First-principles data

We ran PET-MAD-S 1.6 (machine-learned potential) on SnGe2Si5C4 (Pm, #6) and found that its compression modulus is 120 GPa.
When a Ni dopant on a Pt site (NiPt) (next to 2 Pd and 10 Pt) in Pt4Pd (C2/m, #12) (under +0.5% of biaxial strain in the (001) plane ({311} on the underlying cubic axes), 3.57% Ni) is calculated with DFT (PBEsol), the total magnetization of the cell is 2.506 Bohr magnetons and the highest spin moment of any atom is 0.766 Bohr magnetons.
When PdNiAl3 (P3m1) is calculated with r2SCAN meta-GGA, the average DOS within approximately ±0.4 eV of the Fermi level is 0.241 states/eV per atom.
We ran DFT (PBEsol) on a (10-10) film of TaN (about 8 Å thick, with W for the outermost Ta) and found that its work function is 4.59 eV.
When CoNi3Si2(010) (P21/m, #11) (5.5 Å film) is calculated with DFT (PBEsol), the work function is 5.01 eV.
When ordered In0.5Ga0.5Bi (P3m1, #156) is calculated with MACE-MPA-0 (machine-learned potential) (remark: without LO-TO splitting), the ω_max(Γ) is 155 1/cm.
We ran DFT (PBE) on a neutral Al vacancy (VAl) (next to 10 Al and 2 Cu) in CuAl6 (C2/m, #12) (28-atom cell) and found that its mean outward displacement of first-shell atoms from the defect site is -0.055 Å and its largest displacement of a host atom is 0.160 Å.
We ran DFT (PBE) on Mn3Zn2Al (P4/mmm, #123) and found that its E_form is -0.06 eV per atom.
We ran HSE06 hybrid DFT on AlPO4 (P21, #4) and found that its computed minimum direct energy gap is 7.228 eV.
When corundum-type In2O3(0001) (14.6 Å film) is calculated with DFT (PBEsol), the average nearest-neighbor distance is 2.093 Å, the film thickness measured between the outermost atomic centers is 12.31 Å and the shortest interatomic distance is 1.988 Å.
We ran DFT (PBEsol) on ordered Ge0.5Si0.5O2 (P21, #4) and found that its E_form is -2.23 eV per atom.
When BaPbZrSnO6 (Pmm2, #25) is calculated with HSE06@PBE, the computed energy gap is 4.67 eV.
We ran DFT (PBEsol) on InSn2 (P21, #4) (remark: doubtful: it includes the strain energy of another functional's geometry) and found that its E_form is 0.01 eV per atom.
When a neutral Cl vacancy (VCl) (next to 3 Y) in a sheet of YZrCl2 (36-atom cell) is calculated with DFT (PBE), the vertical distance between the top and bottom atoms is 6.126 Å, the mean outward displacement of first-shell atoms from the defect site is 0.040 Å and the largest displacement of a host atom is 0.062 Å.
When InAl4As4Sb(010) (Imm2, #44) (8.2 Å film) is calculated with PBE+D4 (remark: doubtful: it includes the strain energy of another functional's geometry), the surface formation energy is 0.82 J m-2.
We ran DFT (PBE) on a (110)-oriented slab of PtAu (about 12 Å thick ({100} on the underlying cubic axes), with Hg for the outermost Au) (remark: doubtful) and found that its average DOS within approximately ±0.2 eV of the Fermi level is 0.838 states/eV per atom.
We ran r2SCAN meta-GGA on a S dopant on a N site (SN) (site 2 of 6) in Ga4ScAlN6 (Cm, #8) (1 in 18) and found that its substitution energy E_sub is 3.19 eV.
Experimentally, AlN (P63mc) has a = 3.111, c = 4.98 Å and a density of 3.255 g/cm³ (ceramic, 98-99.8% purity). When wurtzite AlN (P63mc, #186) is calculated with DFT (PBEsol), the lattice constant a is 3.114 Å, the cell length c is 4.984 Å, the density is 3.253 g/cm³, the average nearest-neighbor distance is 1.892 Å and the shortest interatomic distance is 1.892 Å.
We ran PET-OMAD-S (machine-learned potential) on TaNb3As2P2 (Cm, #8) and found that its E_form is -0.89 eV per atom.
We ran DFT-LDA on cubic Heusler Mn3Ga(110) (4.0 Å film) (remark: not the ground state; doubtful: the cells may be in different spin or electronic states, so their differences needn't come from the stated change) and found that its average DOS within approximately ±0.2 eV of the Fermi level is 0.952 states/eV per atom.
In experiments on Ag2O (Pn-3m), the volume is 17.50 Å³/atom (diffraction). We ran r2SCAN meta-GGA on cubic Ag2O (Pn-3m) and found that its volume per atom is 17.9 A^3/atom.
We ran r2SCAN meta-GGA on substitutional Zn (ZnCo) in Co (Fm-3m, #225) (1 in 27) (remark: doubtful) and found that its substitution energy E_sub is 0.15 eV.
We ran DFT (PBEsol) on a Si dopant on a Sb site (SiSb) (5-fold site) in CuZr2Sb3 (P-4m2, #115) (16.7% Si) and found that its lattice constant a is 3.831 Å, its mean dopant–neighbour distance over the 5 closest atoms is 2.723 Å and its change in average atomic volume is -1.521 %.
When the (11-20) surface of wurtzite AlP (P63mc) (5.8 Å film) is calculated with HSE06@PBE, the EA is 4.23 eV.